First-principles data

Compound  Space group  Case  Theory  Remark  net magnetic moment μ [μB/atom]  experiment
AlCo3  Pm-3m  -  r²SCAN  -  1.13  -
Sn2CuPt2MnTi2  P-4m2, #115  -  PBEsol  -  0.20  -
uranium dibismuthide  P4/nmm, #129  -  r²SCAN  not the ground state  0.81  -
V2SSe3  Pmn2_1, #31  +1.5% biaxial strain in the (001) plane  HSE06  doubtful: the run may have ended in a false, metastable or unconverged electronic or spin state  0.36  -
Ni8Cr  I4/mmm, #139  -  GAM  -  0.79  Ni8Cr (alloy, Fm-3m): saturation moment per atom 0.0415 μB (5 K, SQUID magnetometry)
Sn2V2S7Se  P3m1, #156  -  LDA  -  0.17  -
GaCoLuO4  Cm, #8  at 6 GPa  r²SCAN+rVV10  -  0.00  -
WMoIr2Co4  Amm2  +1% biaxial strain in the (001) plane, other dimensions held  PBEsol  -  0.19  -
V2ZrSnSe8  P2/m, #10  at 1 GPa  r²SCAN+D3(BJ)  -  0.18  -
lanthanum ferrite  R-3c, #167  spins 90° spiral  HSEsol  -  0.00  LaFeO3 (orthorhombic perovskite, Pnma): saturation moment per atom 0.0088 μB (single crystal, in a saturating field, weak ferromagnetic moment of canted antiferromagnet, bulk)
SrMnSn  P4/nmm  at 2 GPa  GAM  -  0.00  -
Co6VGe6  P6/mmm, #191  on the lattice of HfCo6Ge6  r²SCAN+rVV10  -  0.65  -
Ga4FeMn3Co8  Pm-3m, #221  -  LDA  -  1.07  -
OsCuBa2O6  I4/m, #87  -  PBEsol  -  0.16  -
Co2La2SiGeP2  P2_1/m, #11  spins alternating (010) planes  PBEsol  -  0.00  -
In6CuCo5  Cmmm, #65  -  TM  -  0.28  -
HfMnF6  Fm-3m, #225  spins parallel  LDA+U  -  0.62  -
Ru5Co2Ni5  C2/m  -  PBEsol  -  0.17  -
TiCo7  Fm-3m  -0.75% biaxial strain in the (001) plane  PBEsol  -  1.02  -
InIrMn2  F-43m, #216  -  PBEsol  -  0.22  -
Ni6CuGe  P-6m2  +2% uniaxial strain along [1-100]  PBEsol  -  0.19  -
FeNi  P4/nmm, #129  -  WC  -  1.45  FeNi (alloy, Fm-3m): saturation moment per atom 1.64 μB (magnetic induction)
MnAg2SO6  R3, #146  -  r²SCAN  -  0.30  -
CeLi3Sb2  P-3m1, #164  +1.2% shear strain between [11-20] and [1-100]  WC  -  0.16  -
Al3Ti5  I4/mcm, #140  on the lattice of Zr5Al3  PBEsol  -  0.32  -
FePt4Ni2Pd  Pm  -  AM05  -  0.75  -
AgGdOSe  P4/nmm, #129  +1.5% biaxial strain in the (001) plane  HSE06  -  1.75  -
Zr6TiMn  P-6m2, #187  -  PBEsol+SOC  -  0.51  -
lithium iron(III) oxide  I4_1/amd, #141  spins up-up-down-down  MS0  -  0.00  -
Ru3Fe  I4/mmm, #139  -  LDA  not the ground state  0.16  -
AuNi9Si2  P4/mmm, #123  -  PBEsol+SOC  -  0.10  -
CuCo  P3m1, #156  -  TM  -  0.81  -